Calculated properties

With DFT (PBE), we obtain for ScSr$_{2}$BaSe$_{4}$Cl (No. 140) a net magnetization of 0.00 μB per atom.

With r2SCAN+rVV10, we obtain for Rb2MoO2S2 (#15) a net magnetization of 0.00 μB per atom.

Calculations on SnNi$_{6}$S$_{2}$ (No. 107) with DFT (r2SCAN) (remark: the magnetic order is undecided) yield a net magnetization of 0.02 μB per atom.

With DFT (r2SCAN), we obtain for PaSrRbO$_{4}$ (No. 107) a net magnetization of 0.00 μB per atom.

Calculations on NaHS (Imm2) with DFT (r2SCAN) yield a net magnetization of 0.00 μB per atom.

With r2SCAN+rVV10, we obtain for K4Hg2I3Br5 (P1) a net magnetization of 0.00 μB per atom.

With DFT (r2SCAN), we obtain for Os$_{2}$BaP$_{2}$ (No. 139) a net magnetization of 0.00 μB per atom.

With r2SCAN+rVV10, we obtain for Fe$_{2}$RbS$_{3}$ (No. 63) a net magnetization of 0.00 μB per atom.

Calculations on RhFeMn$_{4}$ (No. 123) with DFT (r2SCAN) (remark: the magnetic order is undecided) yield a net magnetization of 0.38 μB per atom.

Calculations on NaPt3O4 (Pm-3n) with DFT (PBE) yield a net magnetization of 0.00 μB per atom.

Calculations on Mo5O2F13 (Cmmm) with DFT (r2SCAN) yield a net magnetization of 0.00 μB per atom.

With r2SCAN+rVV10, we obtain for Bi$_{2}$TeSe$_{2}$ (No. 62) a net magnetization of 0.00 μB per atom.

With HSEsol, we obtain for AuCuK$_{2}$Cl$_{6}$ (No. 2) a net magnetization of 0.00 μB per atom.

With r2SCAN+rVV10, we obtain for Zn$_{8}$Cs$_{3}$Sb$_{4}$As$_{4}$ (No. 123) a net magnetization of 0.00 μB per atom.

With r2SCAN+U, we obtain for Li2CoO3 (Fddd) a net magnetization of 0.00 μB per atom.

With HSE06+D3, we obtain for ScSiTe$_{3}$ (No. 148) a net magnetization of 0.00 μB per atom.

Calculations on ZrNi$_{2}$S$_{4}$ (No. 65) with DFT (r2SCAN) yield a net magnetization of 0.00 μB per atom.

Calculations on ScKO$_{2}$ (No. 166) with hybrid DFT (HSE06) yield a net magnetization of 0.00 μB per atom.

With DFT (r2SCAN), we obtain for La$_{3}$O$_{6}$B (No. 38) a net magnetization of 0.00 μB per atom.

With r2SCAN+U, we obtain for Co$_{2}$AgCl$_{6}$ (No. 11) a net magnetization of 0.00 μB per atom.

Calculations on Heusler AlVCo$_{2}$ with r2SCAN+rVV10 yield a net magnetization of 0.50 μB per atom. In experiments on it, the saturation moment per atom is 0.4875 μB.

With DFT (PBE), we obtain for ZnNi$_{7}$Mo$_{2}$ (No. 12) a net magnetization of 0.00 μB per atom.

With r2SCAN+rVV10, we obtain for Sr(OH)$_{2}$·H$_{2}$O (No. 44) a net magnetization of 0.00 μB per atom.

Calculations on Lu$_{2}$TlS$_{2}$I$_{3}$ (No. 44) with DFT (PBE) yield a net magnetization of 0.00 μB per atom.

Calculations on PtTm$_{2}$Ge$_{6}$ (No. 38) with DFT (r2SCAN) (remark: 4f moments left out) yield a net magnetization of 0.00 μB per atom.

With DFT (r2SCAN), we obtain for IrMg$_{2}$ (No. 139) a net magnetization of 0.00 μB per atom.

With r2SCAN+U, we obtain for KFe2SbO5 (C2/c) a net magnetization of 0.00 μB per atom.

With r2SCAN+U, we obtain for La2NiAlO6 (C2/m) a net magnetization of 0.10 μB per atom.

Calculations on NbRb$_{2}$HO$_{3}$ (No. 107) with DFT (r2SCAN) yield a net magnetization of 0.00 μB per atom.

Calculations on PdCoLiF$_{6}$ (No. 146) with DFT (r2SCAN) yield a net magnetization of 0.22 μB per atom.

With DFT (PBE), we obtain for Tl2NiVF6 (I4/mmm) a net magnetization of 0.00 μB per atom.

With DFT (PBE), we obtain for SnInAuPdLa (No. 129) a net magnetization of 0.00 μB per atom.